With DFT (LDA), we obtain for Si3Se4 in Pbam ([010] axis strained uniaxially by +1.6%) (remark: doubtful: it relaxed to a cell whose proportions differ from the given one's by over 8%; without LO-TO splitting) a highest Γ-point phonon frequency of 381 cm-1. With EAM (force field), we obtain for Ti2Co2Al in Immm (remark: doubtful: it relaxed to a cell whose proportions differ from the given one's by over 8%; without LO-TO splitting) a highest Γ-point phonon frequency of 333 cm-1. Calculations on Y3NbO7 in Cmcm with SevenNet-l3i5 (machine-learned potential) (remark: without LO-TO splitting) yield a highest Γ-point phonon frequency of 858 cm-1. Calculations on MgAg2SnSSe3 in Cm with DFT-r2SCAN (remark: without LO-TO splitting) yield a highest Γ-point phonon frequency of 321 cm-1. With DFT-r2SCAN, we obtain for K2MgGeTe4 in I-42m (using the K2MgSnTe4 cell parameters) (remark: without LO-TO splitting) a highest Γ-point phonon frequency of 256 cm-1. With DFT-PBEsol, we obtain for ordered Mg0.5Zn0.5S in P3m1 (remark: without LO-TO splitting) a highest Γ-point phonon frequency of 362 cm-1. With LDA+SOC, we obtain for PbCl4 in C2/c (external pressure of 3 GPa) (remark: without LO-TO splitting) a highest Γ-point phonon frequency of 342 cm-1. With DFT-PBEsol, we obtain for Ni5AuSn6 in R-3 (ε_biax = -2.25% in the (0001) plane, all other strains zero) (remark: without LO-TO splitting) a highest Γ-point phonon frequency of 272 cm-1. With DFT-r2SCAN, we obtain for Ag2PtF6 in R-3 (remark: without LO-TO splitting) a highest Γ-point phonon frequency of 573 cm-1. Calculations on PtCoNi2Si2 in P4mm (using the PtPdNi2Si2 cell parameters) with PET-OMat-S (machine-learned potential) (remark: without LO-TO splitting) yield a highest Γ-point phonon frequency of 440 cm-1. Calculations on GaSnSe3 in P-31m with r2SCAN+D3(BJ) (remark: without LO-TO splitting) yield a highest Γ-point phonon frequency of 241 cm-1. With DFT-PBEsol, we obtain for Zn7S3Te4 in Imm2 (+1.5% [001]/[100] shear strain) (remark: without LO-TO splitting) a highest Γ-point phonon frequency of 322 cm-1. With DFT-PBEsol, we obtain for NiAl in P6/mmm (remark: without LO-TO splitting) a highest Γ-point phonon frequency of 399 cm-1. Calculations on wurtzite InAs in P63mc (-1% uniaxial strain along [11-20]) with PET-MAD-S 1.6 (machine-learned potential) (remark: without LO-TO splitting) yield a highest Γ-point phonon frequency of 211 cm-1. Experiment gives InAs (P63mc) a highest zone-centre phonon of 217.2 cm⁻¹ (nanostructure, 78 K, Raman scattering). Calculations on MgCu2SiTe3Se in Cm with SevenNet-0 (machine-learned potential) (remark: without LO-TO splitting) yield a highest Γ-point phonon frequency of 352 cm-1. With DFT-HSE06, we obtain for Ni2AlSi2 in P-3m1 (remark: without LO-TO splitting) a highest Γ-point phonon frequency of 413 cm-1. Calculations on chalcopyrite BeSiAs2 with PET-OMAD-S (machine-learned potential) (remark: without LO-TO splitting) yield a highest Γ-point phonon frequency of 558 cm-1. Calculations on InAl5PAs5 in Pmm2 (external pressure of 8 GPa) with DFT-r2SCAN (remark: without LO-TO splitting) yield a highest Γ-point phonon frequency of 468 cm-1. With DFT-r2SCAN, we obtain for CoPbF6 in R-3 (remark: without LO-TO splitting) a highest Γ-point phonon frequency of 461 cm-1. With MACE-MPA-0 (machine-learned potential), we obtain for Ti2TaMo2 in R-3m (remark: without LO-TO splitting) a highest Γ-point phonon frequency of 235 cm-1. With DFT-HSE06, we obtain for CsZn4P2As in P4/mmm (remark: without LO-TO splitting) a highest Γ-point phonon frequency of 310 cm-1. With DFT-HSE06, we obtain for VB2 in R-3m ([0001] axis strained uniaxially by +1.6%) (remark: without LO-TO splitting) a highest Γ-point phonon frequency of 1007 cm-1. Calculations on Nb2Cu in I4/mcm with DFT-HSE06 (remark: without LO-TO splitting) yield a highest Γ-point phonon frequency of 316 cm-1. With PET-OMat-S (machine-learned potential), we obtain for BaMoAsO6 in P312 (remark: without LO-TO splitting) a highest Γ-point phonon frequency of 704 cm-1.